Simulation summary

compound	space group	case	functional	remark	result	observed
Sb	-	(0001) slab, thickness ≈ 15 Å, Bi substituted for the outermost Sb	DFT-LDA	-	E_vac − E_F 4.01 eV	-
magnesium oxide MgO	-	(110) slab, approximately 12 Å thick	HSE06@PBE	-	calculated lowest direct band-gap energy E_dir 3.714 eV	-
hafnium molybdenum oxide HfMoO5	Pmc21, no. 26	-	MACE-MPA-0 (machine-learned potential)	-	bulk modulus B 26 GPa	-
cubic Si3N4	-	-	DFT (PBE)	-	atomic volume 8.4 Å3/atom	Si3N4 (P63/m): volume 10.39 Å³/atom (200 K, diffraction)
TiVO4	P-421m	-	SevenNet-0 (machine-learned potential)	-	atomic volume 10.6 Å3/atom	-
AuGa intermetallic	-	(001) slab, thickness ≈ 10 Å, Al substituted for the outermost Ga	DFT (PBE)	-	E_vac − E_F 4.20 eV	-
ZnSiAsBi	R3m	(11-20) surface, 6.2 Å film	DFT (PBEsol)	-	E_vac − E_F 4.75 eV	-
ordered Al0.5Ga0.5Cl3	-	substitutional Pb impurity at the Ga site in a sheet, 1 out of 4	DFT (PBE)	doubtful: it includes the strain energy of another functional's geometry	substitution energy 1.68 eV	-
ordered W0.25Mo0.75Te2	Pm, no. 6	substitutional Sb impurity at the Te site (site 1 of 8), 1 out of 16	vdW-DF2	doubtful: it includes the strain energy of another functional's geometry	substitution energy 1.07 eV	-
C	R-3m, no. 166	2D slab, number of layers: 5	rev-vdW-DF2	doubtful: the gap is so narrow that the bands may be crossed or inverted	calculated lowest direct band-gap energy E_dir 0.019 eV	bulk C (diamond, Fd-3m): smallest direct gap 7.4 eV (300 K)
BaSrGa3Al intermetallic	P3m1, no. 156	(11-20) slab, 4.4-Å-thick slab	PET-OMAD-S (machine-learned potential)	-	surface energy γ 0.77 J/m^2	-
calcium cadmium arsenide CaCd2As2	P-3m1, no. 164	(11-20) slab, 4.5-Å-thick slab	PBE0@PBE	-	calculated lowest direct band-gap energy E_dir 2.248 eV	-
ordered In0.125Ga0.875As	P1, no. 1	-	r2SCAN meta-GGA	-	calculated widest gap in the density of states around E_F 0.704 eV; calculated electronic gap between occupied and empty levels 0.704 eV	-
titanium aluminum carbide Ti5Al2C3	R-3m, no. 166	substitutional Hf impurity at the Ti site (site 1 of 3), 1 out of 20	r2SCAN meta-GGA	-	density of states N(E) averaged over approximately E_F ± 0.4 eV 0.308 states/eV per atom	-
WP2	Cmc21	(010) surface, 22.3 Å film	DFT-LDA	-	density of states N(E) averaged over approximately E_F ± 0.2 eV 0.290 states/eV per atom	-
MoRu intermetallic	P-6m2, no. 187	(11-20) slab, 6.8-Å-thick slab	DFT (PBE)	-	E_vac − E_F 4.23 eV	-
Ga3As2Sb	I-4m2	(100) surface, 8.4 Å film	DFT (PBE)	-	average nearest-neighbor distance 2.519 angstrom; geometric slab thickness excluding atomic radii 6.909 angstrom; shortest interatomic contact 2.467 angstrom	-
ordered Ga0.8Al0.2As	R3m, no. 160	neutral Ga vacancy defect (site 3 of 4), 30-site supercell	vdW-DF2	-	calculated electronic gap between occupied and empty levels 0.000 eV	-
TiSiC2	P3m1, no. 156	substitutional vanadium impurity at the Ti site (site 1 of 3), 1 out of 9	DFT (PBEsol)	-	substitution energy 0.54 eV	-
yttrium scandium indium nitride Y2ScInN4	R3m, no. 160	neutral Sc vacancy defect, (0001)-oriented, in-plane biaxial strain of -3.6%, supercell size 32 atoms	DFT (PBE)	-	average outward displacement of the defect's nearest neighbors 0.140 angstrom; maximum host-atom displacement 0.141 angstrom	-
β-Lu2Si2O7(110) surface	-	16.0-Å-thick slab	BLYP	-	ionization potential (IP) 6.24 eV	-
α-ScHO2(010) surface	-	4.9-Å-thick slab	DFT-LDA	-	E_vac − E_CBM 2.23 eV	-
Bi2Te2Se	R-3m, no. 166	2D slab, number of layers: 2	HSE06 hybrid DFT	-	ionization potential (IP) 5.32 eV	-
InGa3As2Sb2	P3m1, no. 156	-	PET-MAD-S 1.6 (machine-learned potential)	-	Voigt–Reuss–Hill shear modulus 29.08 GPa; polycrystalline Young's modulus (Hill) 73.60 GPa; C11 90.26 GPa; C12 33.80 GPa; C13 26.51 GPa; C33 118.5 GPa	-